DFT results

We ran MGGAC on tetragonal YUO4 (space group P4/mmm) and found that its highest spin moment of any atom is 1.140 Bohr magnetons. We ran HSE06+D3 on triclinic C18H10Cl2O2S2 (space group P-1) (at 3 GPa) and found that its cell length a is 3.626 angstrom, its unit-cell parameter b is 8.462 angstrom, its c is 10.93 angstrom, its mass density is 1.959 g/cm3, its mean nearest-neighbour (NN) spacing is 1.261 angstrom and its shortest O–neighbor distance in the first coordination shell is 1.224 angstrom. Measurements on C18H10Cl2O2S2 (P-1) find a = 3.861, b = 8.825, c = 11.232 Å (single crystal, 130 K, single-crystal X-ray diffraction, on the paper's own axes). We ran HSE06+BSE on orthorhombic C3H3BrO2 (space group Cmc21) (at 3 GPa) and found that its Eb (lowest direct exciton) is 1.636 eV, its lowest optically allowed excitonic transition energy is 3.219 eV and its absorption edge at α = 10 μm⁻¹ is 3.081 eV. We ran hybrid DFT (HSE06) on cubic Mn4FeRu3Ni4In4 (space group P-43m) and found that its volume per atom is 14.9 Å3/atom. We ran DFT-PBEsol on tetragonal Fe4Cd3Ge (space group P4/mmm) and found that its lowest zone-centre optic mode frequency (negative when imaginary) is 63.93 1/cm. We ran WC on cubic Mn2CoMg (space group F-43m) (remark: not the ground state) and found that its average DOS within approximately ±0.2 eV of the Fermi level is 0.738 states/eV per atom, its Fermi velocity averaged over the Fermi surface is 1.544 10⁵ m/s, its spin polarization around the Fermi energy is 20.43 % and its highest spin moment of any atom is 3.214 Bohr magnetons. When monoclinic TaPt7 (space group C2/m) is calculated with hybrid DFT (HSE06), the theoretical band-gap energy is 0.00 eV. When monoclinic RhSnTe (space group P21/c) is calculated with hybrid DFT (HSE06), the cell length a is 6.680 angstrom, the unit-cell parameter b is 6.602 angstrom, the c is 6.769 angstrom, the mass density is 8.747 g/cm3, the mean nearest-neighbour (NN) spacing is 2.617 angstrom and the conventional-cell β is 117.3 °. We ran DFT (r2SCAN) on tetragonal TiPd2 (space group I4/mmm) (at 20 GPa) and found that its cell length a is 3.152 angstrom, its c is 8.433 angstrom, its mass density is 10.34 g/cm3, its mean nearest-neighbour (NN) spacing is 2.599 angstrom, its shortest Ti–neighbor distance in the first coordination shell is 2.599 angstrom and its longest Ti–neighbour distance in the first coordination sphere is 3.152 angstrom. When TiPd2 (MoSi2 type, I4/mmm) at ambient pressure is measured, a = 3.24, c = 8.48 Å. We ran MS2 on bcc tin (space group Im-3m) and found that its theoretical band-gap energy is 0.00 eV. As measured, Sn (α (gray tin), Fd-3m) has a band gap of 0.0 eV (zero-gap). We ran DFT-PBEsol on rhombohedral Pt2AuSn4 (space group R-3m) and found that its formation energy per atom is -0.45 eV per atom. When rhombohedral Cd2Zn3S3Se2 (space group R3m) (+1.6% uniaxial strain along [0001]) is calculated with DFT-PBEsol, the volume per atom is 22.8 Å3/atom.